{"formula": "strontium zirconium oxide", "sg": "Pnma", "xc": "MACE-MPA-0 (machine-learned potential)", "enthalpy of formation [eV/atom]": -3.41, "lab value": "formation enthalpy -1778.2 kJ/mol (298 K)"}
{"formula": "HfNb4C2N3", "sg": "R3m", "xc": "PET-OMat-S (machine-learned potential)", "Voigt–Reuss–Hill shear modulus [GPa]": 128.8, "Hill-averaged Young's modulus [GPa]": 333.2, "elastic stiffness c11 [GPa]": 431.0, "elastic stiffness c12 [GPa]": 159.6, "elastic stiffness c13 [GPa]": 212.6, "elastic stiffness c33 [GPa]": 387.4}
{"formula": "manganese(II) telluride", "sg": "P63/mmc", "case": "biaxial ε∥ = -1%, (0001) plane", "xc": "SevenNet-l3i5 (machine-learned potential)", "remark": "doubtful: it relaxed to a cell whose proportions differ from the given one's by over 8%", "atomic volume [Å^3/atom]": 22.6, "lab value": "unstrained MnTe (Fm-3m): volume 26.73 Å³/atom (diffraction)"}
{"formula": "InHgAsS3", "sg": "Cc", "xc": "GGA-PBE", "hole conductivity effective mass (directional harmonic mean) [m_0]": 0.589}
{"formula": "Ag3CuCl2Br2", "sg": "R-3m", "xc": "DFT-LDA", "lowest ω_opt(Γ) (< 0 if imaginary) [cm^-1]": 39.91}
{"formula": "zinc tin sulfide ZnSnS2", "sg": "Pm", "xc": "MACE-MPA-0 (machine-learned potential)", "enthalpy of formation [eV/atom]": -0.51}
{"formula": "ScGa2AlO6", "sg": "R3", "case": "+2.4% uniaxial strain along [0001], other dimensions held", "xc": "GLLB-SC", "hole conductivity effective mass (directional harmonic mean) [m_0]": 2.848}
{"formula": "strontium zirconium niobium oxide Sr3Zr2NbO9", "sg": "P-3m1", "case": "+1.5% strain applied along the [11-20] axis", "xc": "PET-OMat-S (machine-learned potential)", "E(ε) − E(0) [meV/atom]": 1.534, "σ_uniaxial (tensile > 0) [GPa]": 2.633}